crystal & symmetry & system & functional & result & experiment \\
\hline
Mg$_{2}$TaN$_{3}$ & C2/m & - & r²SCAN & hydrogenic donor binding energy 2.9 meV; effective Bohr radius of a hydrogenic donor 47.7 Å; static dielectric constant for point-charge screening 51.9 & - \\
Ca$_{3}$FeScSi$_{3}$O$_{12}$ & Ia$\bar{3}$ & - & r2SCAN+U (on a learned potential's structures, which DFT didn't relax again where its forces were small, with any size correction from that potential's own relaxations) & 3D migration barrier of interstitial H 0.7 eV & - \\
(10$\bar{1}$0)-oriented Ni$_{3}$Sn surface & P6$_{3}$/mmc & nonmagnetic calculation & r²SCAN & surface energy γ 1.47 J m⁻² & - \\
Sr$_{3}$Ga$_{3}$Ge$_{2}$SbO$_{14}$ & P321 & - & DD-r2SCANH with spin-orbit coupling & calculated energy gap 6.70 eV & - \\
iron(III) titanate & Cmc2$_{1}$ & - & r2SCAN+U & total magnetic moment per atom 0.00 μB per atom & - \\
Mg$_{3}$SeS$_{2}$ & Cmcm & - & r2SCAN+rVV10 & total magnetic moment per atom 0.00 μB per atom & - \\
CsCl-type YZn & - & - & r²SCAN & total magnetic moment per atom 0.00 μB per atom & - \\
SiTeS & P21/c & - & HSE06+D3 & formation energy per atom -0.37 eV per atom & - \\
TiWC$_{2}$ & P6$_{3}$/mmc & - & r²SCAN & average volume per atom 10.1 Å³ per atom & - \\
CaBi$_{2}$O$_{4}$ & C2/m & - & r2SCAN+rVV10 & calculated energy gap 2.13 eV & - \\
Co$_{15}$Au$_{5}$N$_{4}$ & P$\bar{3}$m1 & - & r²SCAN & total magnetic moment per atom 1.10 μB per atom & - \\
selenium monosulfide & P3$_{2}$21 & - & HSE06+D3 & average volume per atom 24.8 Å³ per atom & - \\
magnesium orthogermanate & P4$_{1}$22 & - & r2SCANh & total magnetic moment per atom 0.00 μB per atom & - \\
spinel MnV$_{2}$O$_{4}$ & - & - & r²SCAN & shear modulus 47 GPa; E-modulus 129 GPa & - \\
Cs$_{2}$NaCrF$_{6}$ & Fm$\bar{3}$m & - & r2SCAN+U & average volume per atom 16.4 Å³ per atom & Cs2NaCrF6 (R-3m): volume = 16.88 Å³/atom (diffraction) \\
K(HNO$_{3}$)$_{2}$(NO$_{3}$) & P1 & - & r2SCAN+rVV10 & average volume per atom 12.1 Å³ per atom & - \\
(001)-oriented Rh$_{2}$SiSb surface & P2$_{1}$/m & - & PBEsol & surface energy γ 1.12 J m⁻² & - \\
CsCa$_{8}$Ga$_{9}$Ta$_{2}$Si$_{6}$TeO$_{42}$ & C2 & - & PBEsol & average volume per atom 12.6 Å³ per atom & - \\
TaRh$_{4}$ & I4/m & - & r²SCAN & average volume per atom 14.4 Å³ per atom & - \\
Sc3Pb2N2 & R-3m & - & r²SCAN & total magnetic moment per atom 0.07 μB per atom & - \\
Li$_{8}$PbCd$_{4}$Sn$_{3}$Te$_{16}$ & P$\bar{4}$m2 & - & HSE06 & calculated energy gap 0.96 eV & - \\
Ra$_{2}$Hf$_{6}$N$_{9}$ & P2$_{1}$/c & - & r²SCAN & average volume per atom 15.3 Å³ per atom & - \\
cassiterite (stannic oxide) & - & - & HSE06 & calculated E$_{g}$^dir 2.84 eV; calculated band gap with SOC 2.84 eV & band gap = 3.6 eV (300 K, optical), band gap = 3.6 eV (bulk) \\
Ni5O8 & P3121 & - & r2SCAN+U & average volume per atom 9.5 Å³ per atom & - \\
Sr$_{4}$AgO$_{6}$ & P$\bar{1}$ & - & r²SCAN & bulk modulus B$_{0}$ 83 GPa & - \\
(010)-oriented Zr$_{3}$Re$_{2}$OsSi$_{2}$B surface & Amm2 & - & r²SCAN & workfunction 4.07 eV & - \\
PtCd$_{3}$ & Pm$\bar{3}$m & - & r²SCAN & shear modulus 29 GPa; E-modulus 79 GPa & - \\
La5AlS4 & I4/m & - & PBEsol & bulk modulus B$_{0}$ 75 GPa & - \\
PbLu$_{5}$Y$_{6}$O$_{18}$ & P1 & - & r²SCAN & total magnetic moment per atom 0.00 μB per atom & - \\
K$_{8}$Hg$_{2}$In$_{5}$VTe$_{16}$ & Cmm2 & - & r2SCAN+rVV10 & ρ$_{calc}$ 5.25 g/cm^3; energy relative to competing phases 49 meV/atom; E$_{coh}$ 2.87 eV per atom; density of states at the Fermi energy 0.38 per eV per atom & - \\
Cs$_{7}$CuSn$_{8}$I$_{8}$O$_{48}$ & P3 & - & r2SCANh & formation energy per atom -1.06 eV per atom & - \\
CuBe$_{4}$CoO$_{6}$ & P6$_{3}$/mmc & - & r2SCAN+U & ρ$_{calc}$ 4.51 g/cm^3; energy relative to competing phases 18 meV/atom & - \\